We ran r2SCAN on LaMnSb2 (P4/nmm, #129) and found that its total magnetic moment per atom is 0.0 μB per atom. When B2FeW2 (P4/mbm, #127) (uniaxially strained by +1.5% along [001], zero transverse strain) is calculated with PBEsol, the total magnetic moment per atom is 0.3 μB per atom. When Ag4Ni5 (I4/m, #87) is calculated with r2SCAN, the total magnetic moment per atom is 0.3 μB per atom. When dimanganese trisulfide (R-3c, #167) (-1.5% biaxial strain parallel to (0001), zero out-of-plane strain) is calculated with r2SCAN, the total magnetic moment per atom is 0.0 μB per atom. When CoCu3 (Pm-3m, #221) is calculated with r²SCAN+rVV10, the total magnetic moment per atom is 0.4 μB per atom. We ran PBEsol on Co7Rh2Ru3 (P3m1, #156) (remark: doubtful: two programs disagree under PBEsol) and found that its total magnetic moment per atom is 0.9 μB per atom. When Eu2HgSeTe2 (I4/mmm) is calculated with r2SCAN, the total magnetic moment per atom is 2.2 μB per atom. When CoFe4In2 (R-3m, #166) (uniaxially strained by +1.5% along [0001], zero transverse strain) is calculated with PBEsol, the total magnetic moment per atom is 1.4 μB per atom. When Al5CoNi3Pt (P4mm, #99) (P4mm site ordering, fraction of unlike pairs = 9%) is calculated with PBEsol, the total magnetic moment per atom is 0.0 μB per atom. We ran HISS on CoCrFe6Ni6Pt2 (Cm, #8) and found that its total magnetic moment per atom is 1.6 μB per atom. We ran PBEsol on CoFe5Ni2Pd2 (P4/mmm, #123) ((001) plane strained biaxially by +2%) and found that its total magnetic moment per atom is 1.8 μB per atom. In the lab, unstrained CoGaU (P-62m) shows a saturation moment per atom of 0.1867 μB (1.8 K, spontaneous magnetisation along c). We ran TM on CoGaU (P-62m, #189) (+2.4% biaxial strain parallel to (0001), zero out-of-plane strain) and found that its total magnetic moment per atom is 0.5 μB per atom. We ran HSE06 on CaMg2MnSe4 (Fmmm, #69) and found that its total magnetic moment per atom is 0.0 μB per atom. We ran r2SCAN on IrCo5 (C2/m) and found that its total magnetic moment per atom is 1.7 μB per atom. We ran r2SCAN on Ni2Cr3O8 (Cmc21) and found that its total magnetic moment per atom is 0.2 μB per atom. We ran HISS on Cu3Ni2 (Immm, #71) ((100) plane strained biaxially by -1%) (remark: doubtful: the cells may be in different spin or electronic states, so their differences needn't come from the stated change) and found that its total magnetic moment per atom is 0.4 μB per atom. When Co2Nb (P63/mmc, #194) (-1.5% strain applied along the [0001] axis) is calculated with r2SCAN, the total magnetic moment per atom is 0.9 μB per atom. We ran optB88-vdW on Co5Mn4 (I4/mmm, #139) and found that its total magnetic moment per atom is 2.3 μB per atom. When Fe3Pt2PdNi6 (Pmm2) (at 10 GPa) is calculated with r²SCAN-L, the total magnetic moment per atom is 1.2 μB per atom. Experiment gives unstrained PSeU (I4/mmm) a saturation moment per atom of 0.3433 μB (5 K, spontaneous moment from easy-axis magnetisation). When PSeU (P4/nmm, #129) (+1.6% strain applied along the [001] axis) is calculated with HSE06, the total magnetic moment per atom is 0.7 μB per atom. We ran PBEsol on AsMnPd5 (P4/mmm, #123) (remark: not the ground state) and found that its total magnetic moment per atom is 0.0 μB per atom. We ran HSE06 on CrNi2Te4 (C2/m) (remark: doubtful) and found that its total magnetic moment per atom is 0.1 μB per atom. We ran HISS on CoFe6Pt (P-6m2, #187) (remark: not the ground state) and found that its total magnetic moment per atom is 2.7 μB per atom. When Mo3S3Se5V (P3m1, #156) is calculated with GAM, the total magnetic moment per atom is 0.1 μB per atom.